First-principles data

compound, symmetry, case, theory, remark, result, measured
Cu3Sn(100) slab, "Pmmn, #59", film 8.7 angstroms in thickness, DFT (PBE), -, surface energy 0.86 J m-2, -
Ta2CrSi6, "C222, #21", -, MACE-MPA-0 (machine-learned potential), -, V/N 13.8 A^3/atom, -
WMoSeTe3, "P3m1, #156", "arsenic-on-tellurium substitution (As_Te) (site 2 of 3), 1 out of 12", DFT (LDA), doubtful: it includes the strain energy of another functional's geometry, substitution energy E_sub 0.67 eV, -
Al4PAs3, "Pmm2, #25", "lead-on-aluminum substitution (Pb_Al) (next to 4 As), x_Pb = 6.25%", PBE0, "doubtful: the k-mesh, or the interpolation on it, may be too coarse", theoretical largest gap near EF 1.400 eV; theoretical gap between the highest occupied and lowest unoccupied levels 0.000 eV; net magnetic moment of the simulation cell (spin only) 0.251 Bohr magnetons; highest spin magnetic moment among all atomic sites 0.028 Bohr magnetons, -
Si7C, -, sheet, DFT (PBE), doubtful: the cell and its end members may not have kept one structure, ΔE_mix vs. isostructural 2D C and 2D Si 170.1 meV per atom, -
Si3C, "P3m1, #156", -, PET-OMat-S (machine-learned potential), -, V/N 14.8 A^3/atom, -
Nb2VN3, "P-6m2, #187", "tantalum-on-niobium substitution (Ta_Nb) (site 1 of 2), x_Ta = 8.33%", optB88-vdW, -, density of states N(E) averaged over approximately EF ± 0.4 eV 0.203 states/eV per atom, -
FeSi-type PtGa, -, -, DFT (r2SCAN), -, E_f -0.68 eV per atom, "formation enthalpy -114.6 kJ/mol, or -0.5939 eV/atom (298 K, direct synthesis calorimetry)"
MgAl2, "Cmmm, #65", "neutral aluminum vacancy (V_Al) (site 2 of 3), 36 atoms per supercell", DFT (PBE), -, density of states N(E) averaged over approximately EF ± 0.4 eV 0.422 states/eV per atom, -
MgCdF4, Cmmm, "(100) surface, 7.0 Å film", DFT (PBEsol), -, surface energy 0.58 J m-2, -
Cs2SnPbCl3Br3, "Pm, #6", -, PET-MAD-S 1.6 (machine-learned potential), -, V/N 37.1 A^3/atom, -
silica(110) slab, "I-4, #82", film 12.3 angstroms in thickness, DFT (LDA), -, mean NN distance 1.600 Å; separation of the film's two opposite outermost atomic planes 11.05 Å; minimum nearest-neighbour distance 1.522 Å, -
bismuth telluride, "R-3m, #166", "neutral lithium interstitial (Li_i), biaxially strained by +1% in the (0001) plane, supercell of 35 atoms, bismuth-rich", PBE+D3(BJ), doubtful, energy of formation -0.90 eV, -
LiBSe2(11-20) slab, "P3m1, #156", film 8.8 angstroms in thickness, DFT (PBE), -, VBM depth below vacuum 4.40 eV, -
Sb4Se3Te3, C2/m, "(010) surface, 8.3 Å film", revPBE, -, VBM depth below vacuum 4.96 eV, -
FeAl, Pm-3m, -, DFT (LDA), -, total magnetic moment per atom 0.37 μ_B/atom, -
In2Ge2O7, Fd-3m, "Sn substituting for In, 1 in 8", LAK, doubtful: it includes the strain energy of another functional's geometry, substitution energy E_sub 1.95 eV, -
CuO, P42/mmc, "F substituting for O, 1 in 16", WC, doubtful: it includes the strain energy of another functional's geometry, substitution energy E_sub -0.45 eV, -
fcc copper, -, -, PW91, -, Poisson's ratio (Voigt–Reuss–Hill average) 0.342; longitudinal acoustic velocity (polycrystalline average) 4.999 km/s; polycrystalline shear wave velocity 2.451 km/s; elastic-constant Debye temperature TD 360.2 K, "Poisson's ratio 0.35 (298 K), longitudinal speed of sound 4.76 km/s (293 K, ultrasonic), transverse speed of sound 2300 m/s, or 2.3 km/s (298 K), Debye temperature 310 K (fcc, approximate, temperature dependent)"
GaAlSb2(11-20) slab, "R3m, #160", film 8.7 angstroms in thickness, DFT (PBEsol), -, mean NN distance 2.648 Å; separation of the film's two opposite outermost atomic planes 7.185 Å; minimum nearest-neighbour distance 2.629 Å, -
beta-quartz germanium dioxide, -, -, HSE06@PBE, -, theoretical band gap 5.13 eV, "GeO2 (rutile, P42/mnm): band gap 4.68 eV (10 K, optical absorption)"
TiSn2S3Se3, "R3, #146", -, DFT (LDA), doubtful: it includes the strain energy of another functional's geometry, E_f -0.64 eV per atom, -
PbSiGe2(11-20) slab, "R3m, #160", film 8.3 angstroms in thickness, PBE+rVV10L, doubtful: it includes the strain energy of another functional's geometry, surface energy 0.70 J m-2, -
Si6As5P, -, sheet, DFT (LDA), doubtful, E_vac − E_CBM 3.83 eV, -